cubic Pt7 W1 (Fm-3m)
functional: BEEF-vdW
density of states within about 0.2 eV of the Fermi level: 1.323 states/eV per atom

NpTe (Fm-3m)
functional: PBEsol+SOC
density of states within about 0.2 eV of the Fermi level: 3.524 states/eV per atom
largest spin moment on one atom: 3.557 μB
largest orbital moment on one atom, in size: 3.465 μB

Ta2Co2GeSi (Pmc21)
functional: PBEsol
volume: 13.3 Å³/atom

tetragonal Hf1 Mo1 Pd1 Ti1 (P4mm)
functional: LDA
remark: doubtful: it includes the strain energy of another functional's geometry
formation energy: -0.43 eV/atom

orthorhombic Au1 La1 O2 (Pnnm), +1.5% biaxial strain in the (010) plane
functional: HSE06
calculated band gap: 3.49 eV

trigonal mercuric telluride (HgTe) (P3221), -2.4% uniaxial strain along [0001]
functional: HSE06
volume: 33.1 Å³/atom
measured: unstrained HgTe (F-43m): volume 33.85 Å³/atom (diffraction)

cubic carbon diselenide (CSe2) (Pa-3)
functional: G0W0+BSE
binding energy of the lowest direct exciton: 1.768 eV
energy of the lowest bright exciton: 2.871 eV
refractive index at 589 nm with excitons: 2.075

tetragonal Ag2 Bi2 O2 S1 Se1 (P4mm)
functional: SevenNet-l3i5+D3(BJ) (machine-learned potential)
lowest optical phonon at the zone centre (negative if imaginary): 28.10 cm⁻¹

trigonal Co1 Cu3 Pt4 (P3m1)
functional: PET-OMat-S (machine-learned potential)
elastic constant C44: 49.36 GPa
Poisson's ratio (Hill average): 0.331
longitudinal speed of sound in a polycrystal: 4.342 km/s
transverse speed of sound in a polycrystal: 2.180 km/s
elastic Debye temperature: 303.0 K

orthorhombic Al1 B4 N5 (Imm2)
functional: PBEsol
calculated band gap: 3.10 eV

tetragonal Cu2 I4 Mg1 (I-42m)
functional: HSE06
bulk modulus: 18 GPa

tetragonal La1 Mn1 P2 V1 (I-4m2)
functional: r2SCAN
remark: doubtful
bulk modulus: 88 GPa

K4HF3 (Pm-3m)
functional: PET-MAD-S 1.6 (machine-learned potential)
bulk modulus: 29 GPa

rocksalt scandium mononitride, -0.5% biaxial strain in the (001) plane
functional: r2SCAN
density: 4.301 g/cm³
mean distance to the nearest neighbour: 2.244 Å
shortest distance from N to its first shell of neighbours: 2.244 Å
longest distance from N to its first shell of neighbours: 2.261 Å
strain normal to the (001) plane: 0.267 %
measured: unstrained ScN (cubic, Fm-3m): density 4.21 g/cm³ (theoretical (fully dense) density)

Rh3GaGe2 (P6/mmm)
functional: PBEsol
density: 8.876 g/cm³
mean distance to the nearest neighbour: 2.523 Å
lattice constant a: 5.402 Å
lattice constant c: 3.876 Å
mean distance from the Rh site to its 10 nearest neighbours: 2.616 Å

orthorhombic Ni5 Ti1 (Cmmm)
functional: PBEsol
lowest optical phonon at the zone centre (negative if imaginary): 186.8 cm⁻¹